Relaxed structures from a DFT study of Fe on Nb's site in Nb2O5 (C2/c)

They can include metastable forms and reference structures, such as a clean host or a free molecule. Learned potentials proposed many of the starting structures, and made any amorphous part.

A periodic cell (FeNb19O50, charge +4, atomic moments summing to 2.8 μB), relaxed in r2SCAN with forces of up to 0.75 eV/Å left:
70
Lattice="6.3972 -7.3394 0.0298 -7.8231 -2.4465 5.3619 -4.9713 -7.3394 -5.4214" pbc="T T T"
Nb -3.484 -10.972 -4.158
Nb -0.712 -13.452 -4.058
O -5.182 -6.72 -3.868
O -1.716 -14.999 -3.378
O -1.736 -10.093 -3.436
Fe -3.691 -5.961 -3.411
O -4.24 -9.427 -2.979
O 2.062 -11.887 -2.914
O -0.83 -7.578 -2.575
O -0.737 -12.448 -2.543
O -7.097 -10.059 -2.517
O -3.227 -11.766 -2.099
O 3.177 -9.443 -2.01
O -3.358 -6.85 -1.956
Nb -4.165 -13.2 -1.386
Nb -7.851 -8.531 -1.415
Nb 2.21 -6.091 -1.37
Nb -1.329 -6.039 -1.354
O -6.027 -12.755 -1.333
Nb -1.377 -10.921 -1.341
O 0.41 -10.216 -1.339
Nb -4.338 -8.669 -1.336
O -6.072 -7.813 -1.341
O 0.414 -5.32 -1.333
Nb 2.2 -10.81 -1.036
O -2.465 -9.4 -0.751
O -2.609 -14.373 -0.692
O -8.887 -11.841 -0.709
O 3.983 -6.982 -0.679
O -2.428 -4.512 -0.671
O -5.004 -10.181 -0.268
O -4.956 -5.222 -0.323
O 1.428 -2.649 -0.261
O 1.44 -7.578 -0.172
O -7.766 -14.419 0.115
O -1.538 -11.984 0.131
O -7.96 -9.519 0.152
O -11.016 -8.632 0.156
O -1.432 -7.06 0.164
O -1.408 -2.17 0.197
O -10.627 -9.831 0.53
O -4.052 -12.71 0.645
O -3.96 -7.748 0.629
O 2.504 -5.207 0.681
O -3.958 -2.768 0.701
Nb -4.979 -6.207 1.232
Nb -8.385 -11.099 1.291
O -0.35 -9.332 1.296
Nb -2.123 -8.582 1.312
O -6.792 -6.907 1.26
Nb -8.579 -6.22 1.303
O -6.702 -11.835 1.414
Nb -4.887 -11.046 1.379
Nb 1.355 -8.45 1.425
O -0.284 -4.428 1.397
Nb -2.056 -3.741 1.376
O -3.169 -10.171 1.953
O -3.182 -5.233 1.966
O -9.724 -7.69 2.071
O -5.746 -4.622 2.288
O -5.712 -9.525 2.451
O 0.658 -7.063 2.609
O -2.147 -7.611 2.85
O -8.553 -5.184 2.798
O -4.662 -6.965 3.311
O -4.66 -2.109 3.312
Nb -5.673 -3.698 3.817
Nb -2.801 -10.985 4.042
O -1.047 -10.256 3.964
Nb -2.863 -6.083 4.003

A periodic cell (FeNb19O50, charge +4, atomic moments summing to 4.5 μB), relaxed in r2SCAN with forces of up to 0.27 eV/Å left:
70
Lattice="6.3972 -7.3394 0.0298 -7.8231 -2.4465 5.3619 -4.9713 -7.3394 -5.4214" pbc="T T T"
Nb -3.503 -10.983 -4.138
Nb -0.721 -13.454 -4.043
O -5.213 -6.731 -3.822
Fe -3.666 -6.047 -3.481
O -1.713 -15.011 -3.374
O -1.731 -10.089 -3.418
O -4.258 -9.45 -2.966
O 2.169 -11.868 -2.92
O -0.824 -7.525 -2.623
O -0.736 -12.448 -2.526
O -7.091 -10.074 -2.516
O -3.228 -11.778 -2.086
O 3.188 -9.463 -1.99
O -3.325 -6.902 -1.965
Nb -4.164 -13.233 -1.399
Nb -1.381 -10.903 -1.36
O 0.409 -10.202 -1.359
Nb -7.847 -8.551 -1.417
Nb -4.315 -8.616 -1.363
Nb 2.185 -6.09 -1.359
O -6.022 -12.779 -1.322
O -6.075 -7.828 -1.318
Nb -1.347 -6.076 -1.32
O 0.396 -5.33 -1.332
Nb 2.18 -10.853 -1.076
O -2.583 -14.372 -0.689
O -8.884 -11.835 -0.686
O -2.462 -9.405 -0.74
O 3.984 -6.983 -0.659
O -2.431 -4.543 -0.662
O -4.993 -10.154 -0.255
O -4.972 -5.211 -0.279
O 1.445 -7.588 -0.171
O 1.438 -2.626 -0.225
O -4.797 -15.729 0.014
O -7.777 -14.412 0.139
O -1.495 -11.963 0.138
O -7.989 -9.529 0.15
O -1.406 -7.08 0.2
O -1.391 -2.18 0.208
O -10.729 -9.546 0.401
O -4.021 -12.692 0.631
O -3.942 -7.747 0.651
O 2.494 -5.211 0.695
O -3.938 -2.784 0.686
Nb -8.358 -11.126 1.283
O -0.341 -9.348 1.3
Nb -2.112 -8.6 1.341
O -6.788 -6.926 1.279
Nb -8.526 -6.16 1.254
Nb -4.96 -6.224 1.26
O -6.683 -11.848 1.413
Nb -4.871 -11.038 1.35
Nb 1.378 -8.494 1.41
O -0.295 -4.443 1.387
Nb -2.068 -3.747 1.373
O -3.161 -10.183 1.964
O -3.187 -5.245 1.985
O -9.767 -7.681 2.055
O -5.761 -4.633 2.303
O -5.697 -9.538 2.473
O 0.679 -7.08 2.596
O -8.575 -5.206 2.797
O -2.145 -7.627 2.878
O -4.665 -6.963 3.336
O -4.652 -2.128 3.301
Nb -5.682 -3.704 3.822
O -1.062 -10.282 3.942
Nb -2.864 -6.092 4.023
Nb -2.826 -10.992 4.058

A periodic cell (FeNb19O50, charge +7), relaxed in r2SCAN with forces of up to 0.76 eV/Å left:
70
Lattice="6.3972 -7.3394 0.0298 -7.8231 -2.4465 5.3619 -4.9713 -7.3394 -5.4214" pbc="T T T"
Nb -0.863 -13.626 -4.094
Nb -3.504 -10.987 -4.132
O -5.322 -6.984 -3.762
Fe -4.005 -6.011 -3.49
O -1.709 -10.146 -3.425
O -1.753 -15.068 -3.3
O -4.231 -9.514 -2.962
O -0.602 -12.444 -2.679
O 1.705 -12.085 -2.703
O -0.876 -7.618 -2.61
O -7.068 -10.086 -2.523
O -3.16 -11.891 -2.129
O -3.38 -6.887 -2.072
O 3.204 -9.478 -2.003
Nb -1.326 -10.857 -1.467
Nb -4.176 -13.262 -1.38
O -6.061 -12.747 -1.351
O 0.427 -10.185 -1.366
Nb -7.868 -8.569 -1.352
Nb 2.154 -6.101 -1.389
O 0.37 -5.388 -1.387
Nb -4.334 -8.662 -1.348
O -6.082 -7.874 -1.293
Nb -1.382 -6.148 -1.341
Nb 2.236 -10.826 -1.028
O -2.427 -9.425 -0.773
O -2.437 -4.553 -0.763
O -2.579 -14.381 -0.693
O -8.853 -11.928 -0.697
O 4.056 -6.943 -0.693
O -4.955 -10.196 -0.257
O -4.962 -5.226 -0.254
O 1.449 -2.618 -0.206
O 1.516 -7.557 -0.101
O -7.139 -14.715 0.118
O -1.411 -11.935 0.092
O -7.983 -9.608 0.17
O -1.378 -7.087 0.2
O -1.381 -2.112 0.196
O -5.852 -14.91 0.252
O -4.007 -12.715 0.635
O -3.924 -7.777 0.611
O 2.641 -5.16 0.621
O -3.943 -2.799 0.717
O -10.282 -8.608 0.976
O -6.819 -7.014 1.217
Nb -5.05 -6.306 1.215
Nb -8.451 -5.995 1.161
Nb -8.328 -11.176 1.287
O -0.37 -9.414 1.286
Nb -2.133 -8.628 1.302
O -0.276 -4.472 1.338
Nb -1.975 -3.604 1.303
O -6.66 -11.94 1.403
Nb -4.895 -11.07 1.375
Nb 1.298 -8.526 1.443
O -9.723 -7.72 1.875
O -3.117 -5.235 1.943
O -3.143 -10.205 1.977
O -5.74 -4.688 2.298
O -5.717 -9.573 2.455
O 0.631 -7.139 2.638
O -8.531 -5.218 2.813
O -2.13 -7.658 2.859
O -4.64 -6.994 3.298
O -4.653 -2.159 3.342
Nb -2.85 -5.961 3.664
Nb -5.644 -3.759 3.818
Nb -2.741 -10.958 3.98
O -0.987 -10.242 4.043

A periodic cell (FeNb19O50, charge +6, atomic moments summing to 1 μB), relaxed in r2SCAN with forces of up to 0.60 eV/Å left:
70
Lattice="6.3972 -7.3394 0.0298 -7.8231 -2.4465 5.3619 -4.9713 -7.3394 -5.4214" pbc="T T T"
Nb -3.52 -10.992 -4.12
Nb -0.884 -13.586 -4.036
O -5.316 -7.012 -3.829
Fe -4.021 -6.035 -3.504
O -1.709 -10.172 -3.423
O -1.744 -15.09 -3.307
O -4.246 -9.519 -2.958
O 1.982 -11.928 -2.845
O -0.713 -12.497 -2.59
O -0.823 -7.676 -2.556
O -7.088 -10.103 -2.522
O -3.228 -11.874 -2.104
O -3.376 -6.885 -2.065
O 3.209 -9.468 -1.985
Nb -1.329 -10.878 -1.452
Nb -4.187 -13.279 -1.367
O -6.071 -12.738 -1.365
O 0.424 -10.205 -1.363
Nb -4.301 -8.628 -1.366
Nb 2.172 -6.107 -1.39
O 0.382 -5.387 -1.379
Nb -7.871 -8.58 -1.342
O -6.079 -7.9 -1.299
Nb -1.364 -6.148 -1.349
Nb 2.239 -10.848 -1.062
O -2.442 -9.428 -0.773
O -2.553 -14.372 -0.709
O -8.862 -11.931 -0.699
O 4.032 -6.959 -0.684
O -2.423 -4.56 -0.739
O -4.981 -5.231 -0.292
O -4.949 -10.18 -0.245
O 1.448 -2.616 -0.19
O 1.498 -7.563 -0.101
O -5.973 -14.923 0.131
O -7.26 -14.653 0.089
O -1.438 -11.921 0.112
O -8.011 -9.614 0.183
O -1.382 -7.095 0.19
O -1.377 -2.115 0.207
O -3.922 -7.764 0.611
O 2.616 -5.173 0.63
O -4.008 -12.741 0.651
O -3.942 -2.809 0.703
O -10.282 -8.511 0.999
O -6.793 -6.988 1.214
Nb -5.03 -6.275 1.195
Nb -8.452 -6.007 1.194
Nb -8.329 -11.18 1.318
O -0.366 -9.411 1.291
Nb -2.13 -8.626 1.304
O -0.287 -4.481 1.327
Nb -1.99 -3.611 1.296
O -6.653 -11.934 1.399
Nb -4.884 -11.07 1.357
Nb 1.314 -8.538 1.434
O -9.494 -7.794 1.88
O -3.137 -5.239 1.93
O -3.141 -10.205 1.979
O -5.744 -4.68 2.301
O -5.707 -9.577 2.459
O 0.646 -7.143 2.637
O -2.135 -7.647 2.847
O -8.522 -5.208 2.828
O -4.637 -6.995 3.31
O -4.66 -2.166 3.353
Nb -2.866 -5.945 3.678
Nb -5.662 -3.755 3.824
Nb -2.766 -10.941 4.003
O -0.998 -10.24 4.041

A periodic cell (FeNb19O50, charge +6, atomic moments summing to 2.7 μB), relaxed in r2SCAN with forces of up to 0.52 eV/Å left:
70
Lattice="6.3972 -7.3394 0.0298 -7.8231 -2.4465 5.3619 -4.9713 -7.3394 -5.4214" pbc="T T T"
Nb -3.519 -10.992 -4.12
Nb -0.881 -13.584 -4.038
O -5.315 -7.014 -3.829
Fe -4.026 -6.032 -3.496
O -1.709 -10.171 -3.423
O -1.742 -15.089 -3.308
O -4.248 -9.521 -2.957
O 1.986 -11.921 -2.854
O -0.712 -12.496 -2.591
O -0.821 -7.675 -2.556
O -7.086 -10.104 -2.52
O -3.228 -11.875 -2.103
O -3.378 -6.886 -2.067
O 3.209 -9.47 -1.986
Nb -1.328 -10.879 -1.451
Nb -4.19 -13.279 -1.364
O -6.072 -12.735 -1.366
O 0.426 -10.208 -1.364
Nb -4.304 -8.635 -1.363
Nb -1.361 -6.147 -1.35
Nb 2.174 -6.107 -1.391
O 0.383 -5.386 -1.379
Nb -7.871 -8.579 -1.342
O -6.079 -7.901 -1.299
Nb 2.242 -10.845 -1.054
O -2.442 -9.429 -0.773
O -2.553 -14.372 -0.708
O -8.862 -11.93 -0.699
O 4.029 -6.964 -0.686
O -2.424 -4.561 -0.74
O -4.978 -5.234 -0.298
O -4.951 -10.183 -0.245
O 1.448 -2.616 -0.189
O 1.496 -7.562 -0.102
O -5.985 -14.919 0.131
O -7.275 -14.651 0.084
O -1.435 -11.922 0.112
O -8.014 -9.613 0.183
O -1.383 -7.095 0.189
O -1.377 -2.119 0.206
O -3.922 -7.765 0.611
O 2.616 -5.174 0.629
O -4.004 -12.738 0.653
O -3.942 -2.807 0.706
O -10.293 -8.501 1.002
O -6.79 -6.987 1.213
Nb -5.026 -6.274 1.194
Nb -8.45 -6.008 1.195
Nb -8.329 -11.18 1.318
O -0.364 -9.41 1.291
Nb -2.129 -8.627 1.304
O -0.285 -4.483 1.327
Nb -1.987 -3.614 1.3
O -6.653 -11.935 1.4
Nb -4.884 -11.071 1.359
Nb 1.315 -8.533 1.436
O -9.496 -7.792 1.883
O -3.136 -5.239 1.931
O -3.14 -10.206 1.979
O -5.742 -4.68 2.3
O -5.708 -9.577 2.458
O 0.644 -7.142 2.639
O -2.134 -7.647 2.845
O -8.52 -5.209 2.828
O -4.637 -6.996 3.309
O -4.659 -2.166 3.352
Nb -2.866 -5.947 3.682
Nb -5.66 -3.756 3.823
Nb -2.764 -10.943 4.004
O -0.996 -10.241 4.041

A periodic cell (FeNb19O50, charge +6, atomic moments summing to 4.5 μB), relaxed in r2SCAN with forces of up to 0.93 eV/Å left:
70
Lattice="6.3972 -7.3394 0.0298 -7.8231 -2.4465 5.3619 -4.9713 -7.3394 -5.4214" pbc="T T T"
Nb -3.553 -11.018 -4.136
Nb -0.919 -13.599 -4.02
O -5.475 -7.086 -3.799
Fe -4.114 -6.146 -3.515
O -1.723 -10.14 -3.443
O -1.788 -15.103 -3.287
O -4.271 -9.55 -2.955
O 2.132 -11.949 -2.859
O -0.717 -12.473 -2.596
O -0.828 -7.629 -2.576
O -7.101 -10.106 -2.511
O -3.225 -11.871 -2.117
O -3.367 -6.948 -2.127
O 3.225 -9.47 -1.982
Nb -1.315 -10.831 -1.509
Nb -4.166 -13.293 -1.379
O 0.433 -10.17 -1.393
Nb -4.317 -8.679 -1.36
Nb 2.177 -6.11 -1.401
O 0.382 -5.39 -1.362
O -6.06 -12.764 -1.333
Nb -7.878 -8.572 -1.346
O -6.086 -7.918 -1.262
Nb -1.356 -6.149 -1.3
Nb 2.238 -10.89 -1.142
O -2.441 -9.413 -0.781
O -2.502 -14.326 -0.708
O -8.859 -11.938 -0.696
O 4.01 -6.967 -0.674
O -2.417 -4.58 -0.714
O -4.977 -5.234 -0.305
O -4.949 -10.214 -0.246
O 1.436 -2.614 -0.189
O 1.489 -7.57 -0.103
O -6.018 -15 0.138
O -7.297 -14.681 0.099
O -1.361 -11.835 0.099
O -8.086 -9.601 0.185
O -1.358 -7.101 0.228
O -1.377 -2.124 0.209
O -3.913 -7.764 0.597
O 2.588 -5.17 0.615
O -3.949 -12.728 0.661
O -3.943 -2.828 0.67
O -10.256 -8.263 1.057
O -6.777 -6.972 1.225
Nb -5.006 -6.273 1.19
Nb -8.368 -5.894 1.156
Nb -8.323 -11.17 1.309
O -0.375 -9.418 1.302
Nb -2.133 -8.632 1.318
O -0.319 -4.484 1.317
Nb -2.028 -3.603 1.298
O -6.65 -11.937 1.389
Nb -4.876 -11.092 1.368
Nb 1.323 -8.58 1.408
O -9.414 -7.716 1.917
O -3.141 -5.249 1.948
O -3.145 -10.203 1.986
O -5.748 -4.679 2.293
O -5.711 -9.588 2.45
O 0.657 -7.159 2.646
O -8.496 -5.178 2.828
O -2.137 -7.656 2.86
O -4.636 -7.002 3.306
O -4.671 -2.175 3.357
Nb -2.853 -5.954 3.698
Nb -5.666 -3.764 3.824
Nb -2.76 -10.937 4.02
O -0.992 -10.231 4.06

A periodic cell (FeNb19O50, charge +7), relaxed in r2SCAN with forces of up to 0.65 eV/Å left:
70
Lattice="6.3972 -7.3394 0.0298 -7.8231 -2.4465 5.3619 -4.9713 -7.3394 -5.4214" pbc="T T T"
Nb -0.855 -13.251 -4.214
Nb -3.606 -10.908 -4.096
O -6.459 -8.153 -4.03
O -1.506 -15.14 -3.486
O -1.725 -10.156 -3.421
O -3.732 -6.851 -3.388
O 2.041 -11.752 -3.038
O -4.294 -9.475 -2.969
O -0.658 -12.54 -2.56
O -7.121 -10.168 -2.507
O -0.767 -7.626 -2.536
O -3.204 -11.855 -2.084
O -3.31 -7.01 -2.08
O 3.234 -9.448 -2.008
Nb 2.187 -6.149 -1.487
Nb -4.135 -13.37 -1.422
O -5.981 -12.83 -1.446
Nb -1.376 -10.942 -1.416
O 0.415 -10.244 -1.395
Nb -1.294 -6.037 -1.397
O 0.422 -5.318 -1.392
Nb -4.396 -8.797 -1.256
Nb -7.879 -8.623 -1.325
O -6.086 -7.918 -1.28
Nb 2.206 -10.889 -1.163
O -2.442 -9.454 -0.772
O 3.998 -6.946 -0.789
O -2.405 -14.34 -0.724
O -8.852 -11.933 -0.725
O -2.388 -4.494 -0.738
O -4.996 -10.325 -0.283
O -4.914 -5.229 -0.294
O -4.711 -15.235 -0.215
O 1.501 -7.621 -0.246
O 1.446 -2.561 -0.183
O -7.553 -14.523 0.122
O -1.444 -11.922 0.17
O -8.194 -9.591 0.204
O -1.391 -7.021 0.152
O -1.499 -1.791 0.433
O -3.929 -7.778 0.556
O -3.907 -2.832 0.642
O -3.97 -12.792 0.678
O 2.473 -5.202 0.659
O -0.35 -9.387 1.229
Nb -2.087 -8.529 1.219
Nb -4.94 -6.245 1.232
O -0.351 -4.409 1.248
Nb 1.35 -8.597 1.292
O -6.719 -6.974 1.295
Nb -8.375 -6.04 1.287
O -6.674 -11.923 1.355
Nb -8.373 -11.171 1.365
Nb -4.899 -11.185 1.386
Fe -11.169 -7.742 1.366
Nb -2.158 -3.816 1.381
O -3.117 -10.182 1.94
O -9.555 -7.636 1.96
O -3.16 -5.33 1.996
O -5.699 -9.566 2.336
O -5.729 -4.636 2.307
O 0.926 -7.086 2.468
O -2.112 -7.669 2.817
O -8.471 -5.179 2.918
O -4.634 -2.12 3.249
O -4.615 -7.017 3.308
Nb -2.726 -10.799 3.799
Nb -5.585 -3.732 3.83
Nb -2.811 -6.135 3.99
O -0.979 -10.218 4.064

A periodic cell (FeNb19O50, charge +7, atomic moments summing to 1.8 μB), relaxed in r2SCAN with forces of up to 0.94 eV/Å left:
70
Lattice="6.3972 -7.3394 0.0298 -7.8231 -2.4465 5.3619 -4.9713 -7.3394 -5.4214" pbc="T T T"
Nb -0.841 -13.244 -4.209
Nb -3.615 -10.928 -4.105
O -6.465 -8.132 -4.013
O -1.53 -15.133 -3.477
O -3.588 -6.821 -3.489
O -1.726 -10.159 -3.421
O 2.054 -11.83 -2.966
O -4.285 -9.472 -2.97
O -0.677 -12.54 -2.548
O -7.125 -10.164 -2.504
O -0.809 -7.631 -2.534
O -3.225 -11.859 -2.104
O -3.374 -6.923 -2.137
O 3.254 -9.456 -1.995
Nb -4.115 -13.389 -1.457
Nb 2.194 -6.15 -1.48
O -5.973 -12.822 -1.438
Nb -1.371 -10.913 -1.44
O 0.41 -10.249 -1.357
Nb -1.286 -6.047 -1.376
O 0.431 -5.327 -1.382
Nb -4.377 -8.789 -1.269
Nb -7.886 -8.613 -1.33
O -6.08 -7.943 -1.258
Nb 2.209 -10.95 -1.228
O -2.424 -9.416 -0.796
O 4.004 -6.94 -0.782
O -2.407 -14.332 -0.742
O -8.854 -11.916 -0.722
O -2.385 -4.507 -0.736
O -4.916 -10.35 -0.262
O 1.501 -7.628 -0.251
O -4.917 -5.226 -0.259
O -4.908 -15.226 -0.22
O 1.447 -2.569 -0.184
O -7.589 -14.476 0.139
O -1.54 -11.894 0.158
O -8.202 -9.571 0.211
O -1.371 -7.025 0.172
O -1.482 -1.767 0.455
O -3.912 -7.775 0.551
O -3.889 -2.836 0.626
O -4.062 -12.969 0.744
O 2.47 -5.215 0.658
O -0.351 -9.398 1.237
Nb -2.084 -8.538 1.234
O -0.365 -4.393 1.232
Nb 1.366 -8.633 1.268
Fe -11.04 -7.583 1.298
O -6.707 -6.985 1.299
Nb -4.924 -6.255 1.251
Nb -8.333 -6.019 1.287
O -6.691 -11.916 1.362
Nb -8.39 -11.159 1.351
Nb -4.91 -11.193 1.406
Nb -2.181 -3.799 1.378
O -3.119 -10.192 1.939
O -9.463 -7.634 1.962
O -3.159 -5.326 2.006
O -5.699 -9.598 2.345
O -5.742 -4.641 2.305
O 0.909 -7.104 2.451
O -2.114 -7.667 2.826
O -8.456 -5.18 2.922
O -4.617 -7.023 3.314
O -4.643 -2.122 3.256
Nb -2.739 -10.808 3.807
Nb -5.596 -3.734 3.828
Nb -2.794 -6.111 3.988
O -0.987 -10.229 4.059

A periodic cell (FeNb19O50, charge +5), relaxed in r2SCAN with forces of up to 0.71 eV/Å left:
70
Lattice="6.3972 -7.3394 0.0298 -7.8231 -2.4465 5.3619 -4.9713 -7.3394 -5.4214" pbc="T T T"
Nb -3.508 -11.021 -4.116
Nb -0.833 -13.618 -4.011
O -5.35 -7.022 -3.796
Fe -4.085 -5.881 -3.673
O -1.702 -10.187 -3.426
O -1.745 -15.112 -3.304
O -4.24 -9.522 -2.973
O 1.975 -11.867 -2.815
O -0.734 -12.504 -2.567
O -0.805 -7.698 -2.559
O -7.082 -10.121 -2.519
O -3.24 -11.868 -2.098
O -3.367 -6.853 -2.121
O 3.221 -9.455 -1.96
Nb -4.247 -8.514 -1.452
Nb -1.336 -10.894 -1.439
Nb -1.429 -6.154 -1.392
Nb 2.137 -6.1 -1.375
O 0.349 -5.403 -1.405
Nb -4.168 -13.282 -1.348
O -6.065 -12.77 -1.346
O 0.415 -10.195 -1.339
Nb -7.856 -8.59 -1.342
O -6.073 -7.929 -1.287
Nb 2.23 -10.822 -1.062
O -2.454 -9.428 -0.794
O -2.514 -14.357 -0.724
O -8.858 -11.945 -0.699
O 4.008 -6.979 -0.672
O -2.435 -4.555 -0.728
O -4.926 -10.149 -0.252
O -4.971 -5.223 -0.277
O 1.458 -2.629 -0.184
O 1.478 -7.563 -0.088
O -7.319 -14.662 0.103
O -1.452 -11.921 0.123
O -5.985 -14.947 0.159
O -8.018 -9.624 0.184
O -1.409 -7.104 0.15
O -1.37 -2.143 0.211
O -3.922 -7.764 0.604
O 2.622 -5.182 0.63
O -3.999 -12.744 0.661
O -3.941 -2.808 0.725
O -10.313 -8.424 0.926
O -6.77 -6.977 1.216
Nb -5.003 -6.273 1.207
Nb -8.449 -6.033 1.219
Nb -8.318 -11.195 1.32
Nb -4.872 -11.026 1.317
O -0.363 -9.411 1.291
Nb -2.129 -8.635 1.286
O -0.282 -4.503 1.332
Nb -1.992 -3.647 1.311
O -6.635 -11.923 1.396
Nb 1.324 -8.543 1.448
O -9.452 -7.802 1.86
O -3.129 -10.206 1.981
O -3.133 -5.259 1.961
O -5.744 -4.678 2.31
O -5.695 -9.572 2.473
O 0.649 -7.151 2.657
O -2.127 -7.657 2.829
O -8.514 -5.208 2.836
O -4.64 -7.005 3.324
O -4.66 -2.175 3.366
Nb -2.86 -5.987 3.725
Nb -5.669 -3.759 3.834
Nb -2.78 -10.945 4.023
O -1.001 -10.248 4.046

A periodic cell (FeNb19O50, charge +4, atomic moments summing to 4.7 μB), relaxed in r2SCAN with forces of up to 0.97 eV/Å left:
70
Lattice="6.3972 -7.3394 0.0298 -7.8231 -2.4465 5.3619 -4.9713 -7.3394 -5.4214" pbc="T T T"
Nb -3.55 -11.043 -4.118
Nb -0.848 -13.625 -4.01
O -5.513 -7.094 -3.882
Fe -4.023 -6.19 -3.642
O -1.733 -10.14 -3.415
O -1.801 -15.086 -3.276
O 2.071 -11.872 -2.858
O -4.28 -9.561 -2.931
O -0.714 -12.459 -2.594
O -0.771 -7.659 -2.551
O -7.1 -10.095 -2.529
O -3.251 -11.902 -2.121
O -3.335 -6.972 -2.088
O 3.245 -9.421 -1.959
Nb -1.32 -10.886 -1.455
Nb -4.181 -13.331 -1.38
O -6.069 -12.733 -1.356
Nb -4.275 -8.613 -1.383
Nb -1.395 -6.126 -1.36
Nb 2.154 -6.083 -1.377
O 0.363 -5.369 -1.378
Nb 2.222 -10.943 -1.302
O 0.395 -10.172 -1.306
Nb -7.859 -8.579 -1.335
O -6.081 -7.913 -1.271
O -2.457 -9.438 -0.755
O -2.528 -14.364 -0.691
O -8.86 -11.927 -0.689
O 4 -6.942 -0.669
O -2.424 -4.557 -0.72
O -4.965 -5.203 -0.268
O -4.952 -10.166 -0.217
O 1.478 -7.552 -0.095
O 1.446 -2.577 -0.143
O -5.982 -14.979 0.046
O -7.284 -14.654 0.055
O -1.437 -11.927 0.103
O -7.969 -9.628 0.184
O -1.392 -7.1 0.168
O -1.357 -2.121 0.195
O -3.921 -7.752 0.621
O 2.59 -5.149 0.61
O -3.986 -12.717 0.66
O -3.922 -2.799 0.694
O -10.214 -8.472 1.02
O -6.766 -6.96 1.227
Nb -5 -6.255 1.206
Nb -8.444 -6.007 1.225
Nb -8.327 -11.174 1.338
O -0.365 -9.409 1.317
Nb -2.118 -8.625 1.299
O -0.33 -4.468 1.287
Nb -2.067 -3.594 1.278
O -6.649 -11.926 1.427
Nb -4.87 -11.07 1.356
Nb 1.373 -8.626 1.379
O -9.434 -7.719 1.93
O -3.143 -5.243 1.949
O -3.135 -10.184 1.983
O -5.748 -4.673 2.323
O -5.694 -9.565 2.482
O 0.653 -7.181 2.654
O -2.135 -7.629 2.832
O -8.49 -5.165 2.838
O -4.637 -6.984 3.327
O -4.663 -2.181 3.386
Nb -2.857 -5.942 3.713
Nb -5.683 -3.748 3.846
Nb -2.787 -10.919 4.026
O -1.003 -10.211 4.044

A periodic cell (FeNb19O50, charge +4, atomic moments summing to 4.7 μB), relaxed in r2SCAN with forces of up to 0.66 eV/Å left:
70
Lattice="6.3972 -7.3394 0.0298 -7.8231 -2.4465 5.3619 -4.9713 -7.3394 -5.4214" pbc="T T T"
Nb -3.502 -11.016 -4.112
Nb -0.723 -13.605 -4.042
O -5.298 -6.92 -3.946
Fe -3.827 -6.031 -3.568
O -1.721 -10.101 -3.383
O -1.728 -15.043 -3.327
O -4.243 -9.54 -2.928
O 1.977 -11.915 -2.767
O -0.698 -12.44 -2.614
O -7.086 -10.072 -2.559
O -0.682 -7.632 -2.492
O -3.246 -11.901 -2.101
O 3.179 -9.428 -1.952
O -3.255 -6.998 -1.89
O -6.099 -12.625 -1.49
Nb -4.265 -13.312 -1.404
Nb -1.356 -10.909 -1.441
Nb -7.833 -8.563 -1.364
Nb -4.268 -8.586 -1.375
O 0.365 -5.37 -1.378
O 0.363 -10.181 -1.251
O -6.066 -7.849 -1.336
Nb -1.42 -6.158 -1.284
Nb 2.14 -6.069 -1.343
Nb 2.17 -10.912 -1.205
O -2.626 -14.429 -0.69
O -8.877 -11.881 -0.697
O -2.447 -9.46 -0.715
O 4.039 -6.945 -0.668
O -2.426 -4.552 -0.73
O -4.963 -10.145 -0.209
O -4.987 -5.217 -0.216
O 1.491 -7.547 -0.096
O 1.46 -2.556 -0.141
O -5.832 -14.726 -0.014
O -7.148 -14.509 0.004
O -1.461 -11.985 0.126
O -7.799 -9.614 0.147
O -1.364 -2.133 0.188
O -1.366 -7.083 0.255
O -4.053 -12.723 0.64
O 2.665 -5.123 0.612
O -3.942 -7.774 0.678
O -3.92 -2.807 0.695
O -10.145 -9.119 0.941
O -6.848 -7.013 1.21
Nb -5.066 -6.301 1.235
Nb -8.534 -6.072 1.152
Nb -8.367 -11.085 1.349
O -0.349 -9.388 1.337
Nb -2.134 -8.642 1.342
O -0.288 -4.452 1.276
Nb -2.036 -3.627 1.28
O -6.706 -11.891 1.425
Nb -4.922 -11.051 1.36
Nb 1.382 -8.602 1.396
O -9.745 -7.99 1.769
O -3.163 -5.237 1.928
O -3.144 -10.224 1.979
O -5.781 -4.703 2.348
O -5.672 -9.541 2.498
O 0.655 -7.156 2.616
O -8.621 -5.279 2.791
O -2.164 -7.629 2.854
O -4.657 -6.958 3.327
O -4.64 -2.169 3.353
Nb -2.9 -5.902 3.711
Nb -5.703 -3.719 3.834
Nb -2.825 -10.962 4.001
O -1.046 -10.252 3.972
